Calculations on ordered Hg0.75Zn0.25S0.5Te0.5 in P3m1 with HSE (remark: doubtful: the run may have ended in a false, metastable or unconverged electronic or spin state) yield a calculated lowest direct bandgap of 0.156 eV.
Calculations on Cs2I6Pt in Fm-3m (+1.5% biaxial strain in the (111) plane, other dimensions held) with HSE06@PBE yield a calculated lowest direct bandgap of 1.383 eV. As measured, unstrained Cs2I6Pt (Fm-3m) has a band gap of 1.3 eV (powder, experimental gap).
With HSE, we obtain for Ga2Se2Te in I41md a calculated lowest direct bandgap of 2.687 eV and a reciprocal of the direction-averaged inverse hole effective mass of 0.492 mₑ.
With HISS+SOC, we obtain for ordered K0.2Na0.8I in Immm a calculated lowest direct bandgap of 4.622 eV.
With DD-RSH-CAM, we obtain for O2Sr in I4/mmm (at 12 GPa) a calculated lowest direct bandgap of 6.466 eV.
Calculations on AlO in Imm2 (on the lattice of GaO) with mBJ yield a calculated lowest direct bandgap of 4.142 eV.
With DD-PBE0, we obtain for BaGe3O4 in P-62c a calculated lowest direct bandgap of 3.368 eV.
With rev-vdW-DF2, we obtain for ordered SnSe0.5Te0.5 in Pmn21 (+0.8% uniaxial strain along [100]) a calculated lowest direct bandgap of 0.582 eV.
With mTASK, we obtain for C32H34N2O2S2 in P-1 a calculated lowest direct bandgap of 1.302 eV.
Calculations on AsB2Ga2In2Sb5 in Pmm2 (at 4.5 GPa) with HSE yield a calculated lowest direct bandgap of 0.549 eV.
Calculations on BaAgAlF6 in P312 (at 6 GPa) with HSEsol yield a calculated lowest direct bandgap of 5.001 eV and an optical transition energy (median) of 16.70 eV.
Calculations on Cl in Cmce with HSE06+D3 yield a calculated lowest direct bandgap of 4.404 eV and a ΔE (vs. P21/c phase) of -6.31 meV/atom.
Calculations on Ag2S4SnZn in Ama2 with PBE0 yield a calculated lowest direct bandgap of 1.830 eV.
With r²SCAN0, we obtain for ordered In0.5Ga0.5S0.5Se0.5 in R3m (-0.8% biaxial strain in the (0001) plane) a calculated lowest direct bandgap of 2.644 eV.
With HSE, we obtain for BaBi2Ca2OSr in I4mm (on the lattice of BaSrCa2Sb2O) a calculated lowest direct bandgap of 1.126 eV and a reciprocal of the direction-averaged inverse hole effective mass of 0.220 mₑ.
Calculations on C16H4Cl4N4 in P-1 (at 4 GPa) with rVV10 yield a calculated lowest direct bandgap of 1.478 eV.
Calculations on CClN in I4mm with HSE06+D3 yield a calculated lowest direct bandgap of 7.242 eV, a C11 of 4.78 GPa, a C12 of 5.75 GPa, a C13 of 0.96 GPa, a C33 of 42.04 GPa and a C44 of -0.60 GPa.
With HSE, we obtain for CaO8Rb2Se2 in R-3m a calculated lowest direct bandgap of 6.012 eV, a G_Hill of 18.82 GPa, an E_Hill of 48.69 GPa, a C11 of 67.73 GPa, a C12 of 33.39 GPa and a C13 of 20.92 GPa.
Calculations on Br5ClGeRb2 in I4mm (+0.8% biaxial strain in the (001) plane) with HSE yield a calculated lowest direct bandgap of 2.186 eV.
Calculations on Ba4Bi3LiO12 in Im-3m (-1% uniaxial strain along [111]) with HSE yield a calculated lowest direct bandgap of 2.068 eV, an E(ε) − E(0) of 0.835 meV/atom and an axial stress under uniaxial loading (tensile positive) of -1.548 GPa.
With r²SCAN, we obtain for BGa2In3N6 in P3m1 (remark: doubtful: the gap is so narrow that the bands may be crossed or inverted) a calculated lowest direct bandgap of 0.139 eV.
With vdW-DF-cx, we obtain for O11Sb2SrTa2 in Cm a calculated lowest direct bandgap of 2.039 eV.
Calculations on Sc2Se3 in Fddd (+3% uniaxial strain along [001]) with HSE12s yield a calculated lowest direct bandgap of 1.512 eV. In the lab, unstrained Sc2Se3 (Fddd) shows a band gap of 2.13 eV.
Calculations on Te in R-3 (at 1.5 GPa) with LC-ωPBE yield a calculated lowest direct bandgap of 5.068 eV. When Te (hexagonal, P3121) at ambient pressure is measured, the band gap is 0.33 eV.
With optB88-vdW, we obtain for Cs2O2Pb in P-1 a calculated lowest direct bandgap of 1.849 eV.
With DD-PBE0, we obtain for C4CoO4Rb in I-4 a calculated lowest direct bandgap of 6.915 eV.
Calculations on AgSeO2F in P21/m with DFT-LDA yield a calculated lowest direct bandgap of 2.072 eV.
With HSE06@PBE, we obtain for a sheet of HfSn2S6 (+1.2% biaxial strain in its plane) a calculated lowest direct bandgap of 2.369 eV.
Calculations on ZrTiFe2Ir2Ga2 in P-4m2 with revTPSS (remark: doubtful: the gap is so narrow that the bands may be crossed or inverted) yield a calculated lowest direct bandgap of 0.052 eV.
With HSE06+D3(BJ), we obtain for C3H5AuClN in P21/m (at 2 GPa) a calculated lowest direct bandgap of 4.466 eV.
Calculations on HfZrMo4O16 in C2/m (+3% uniaxial strain along [100]) with HSE yield a calculated lowest direct bandgap of 4.429 eV.
Calculations on YInOS2 in P4/nmm with optB88-vdW yield a calculated lowest direct bandgap of 1.118 eV.